Task: estimate the rSCAN result for a S_{Te}⁰ center in a sheet of Y₂Te₂S (35 atoms/cell).
Answer: electron affinity 5.0 eV

Task: estimate the r2SCAN result for Cd8Se3Te5 (Pm).
Answer: lattice parameter along the a axis 7.838 Å, unit-cell parameter b 4.530 Å, unit cell dimension c 15.01 Å and lattice parameter β (conventional cell) 100.1 °

As measured, TiCoGe (P-62m) has a = 6.222, c = 3.728 Å (Fe2P type).
Task: estimate the PBE result for TiCoGe (P6̄2m).
Answer: lattice parameter along the a axis 6.175 Å, unit cell dimension c 3.759 Å, calculated density 7.201 g/cm^3, mean nearest-neighbor separation 2.469 Å and mean separation ⟨d⟩ between germanium and its 9 closest neighbors 2.527 Å

Q: What does LDA give for a neutral Ge vacancy in Sc2Ge2Te5 (P-3m1) (36-atom cell, from the pure elements) (remark: doubtful: it includes the strain energy of another functional's geometry)?
A: The formation energy is 0.5 eV.

Task: estimate the PBEsol result for Zn₃CdTe₃Se (R3m).
Answer: m_h* (harmonic average over directions) 0.180 mₑ and ΔE_mix vs. P4̄3m Zn₃CdTe₄ and P4̄3m Zn₃CdSe₄ 14.07 meV atom⁻¹

Task: estimate the r2SCAN result for an epsilon-tantalum nitride(101̄0) slab (P6̄2m) (10.6 Å thick layer).
Answer: density of states within about 0.2 eV of the Fermi energy 0.378 states/eV per atom

Task: estimate the PBE result for Y₂AsPO₈ (I4̄m2) (remark: doubtful: it includes the strain energy of another functional's geometry).
Answer: formation energy per atom -2.7 eV atom⁻¹

Task: estimate the MS2 result for KNaNiF6 (F-43m).
Answer: calculated energy gap 2.8 eV

Task: estimate the r²SCAN+rVV10 result for the (110) surface of ThCl4 (I41/amd) (17.9 Å film).
Answer: ionization potential 8.5 eV

Q: What does LDA give for a Br_{I}⁰ center in a sheet of La₂C₂IBr (pure-element reservoirs, 24-atom supercell) (remark: doubtful: it includes the strain energy of another functional's geometry)?
A: The formation energy is -0.5 eV.

Q: What does PBE give for a Si_{N} center (next to 3 Al and 1 Ga) in Ga₄AlN₃P₂ (Cm) (sublattice concentration 1/9) (remark: doubtful: it includes the strain energy of another functional's geometry)?
A: The substitution energy E_sub is 2.7 eV.

Task: estimate the PBE result for a NiCoO₂(112̄0) slab (R3̄m) (4.2 Å thick layer).
Answer: density of states within about 0.2 eV of the Fermi energy 0.978 states/eV per atom

Q: What does PBE give for a neutral Sb vacancy in NiAs-type PtSb (P63/mmc) (32-atom cell)?
A: The average outward displacement of the defect's nearest neighbors is 0.087 Å and the maximum displacement of a host atom from its unrelaxed position is 0.118 Å.

Q: What does WC give for the (100) surface of GeAs (I4mm) (5.6 Å film)?
A: The density of states within about 0.2 eV of the Fermi energy is 0.538 states/eV per atom.

Q: What does PET-MAD-S 1.6 (machine-learned potential) give for Sr₃CdGe₄Si (Cm)?
A: The Hill shear modulus is 25.62 GPa and the E_VRH is 64.96 GPa.

Task: estimate the r²SCAN+D3(BJ) result for a free-standing 2D crystal of InSbSeTe₂ (R3m) (2L) (remark: doubtful).
Answer: electron affinity 5.4 eV

Task: estimate the PBEsol result for AlGa₅P₂As₄ (P1).
Answer: formation energy per atom -0.4 eV atom⁻¹

Q: What does HSE06@PBE give for a HfSnO₄(1 1 0) slab (I4₁md) (4.8 Å thick layer)?
A: The calculated energy gap is 4.0 eV.

Q: What does SevenNet-l3i5 (machine-learned potential) give for ordered Hf₀.₅Zr₀.₅O₂ (P2₁/m)?
A: The formation energy per atom is -3.4 eV atom⁻¹.

As measured, GaS (2H hexagonal, P63/mmc) has a band gap of 2.7 eV (few layers, 5 layers, spectroscopic imaging ellipsometry).
Q: What does r²SCAN+D3(BJ) give for a free-standing 2D crystal of gallium(II) sulfide (P6̄m2) (3L)?
A: The calculated energy gap is 2.1 eV.

Q: What does rev-vdW-DF2 give for a V_{Se}⁰ center (site 3 of 4) in ordered W₀.₇₅Mo₀.₂₅Se₂ (Pmm2) (pure-element reservoirs, 24-atom supercell)?
A: The formation energy is 3.1 eV.

In experiments on Ti (P63/mmc), the mean surface energy is 1.7 J/m².
Task: estimate the r2SCAN result for a titanium(0 0 1) slab (Fm3̄m) (16.2 Å thick layer) (remark: doubtful: it includes the strain energy of another functional's geometry).
Answer: surface energy 1.8 J m⁻²

Q: What does PET-OMat-S (machine-learned potential) give for a TiMoN(112̄0) slab (P3m1) (4.5 Å thick layer)?
A: The surface energy is 2.5 J m⁻².

Task: estimate the LDA result for CdZnAl4O8 (F-43m).
Answer: formation energy per atom -3.0 eV atom⁻¹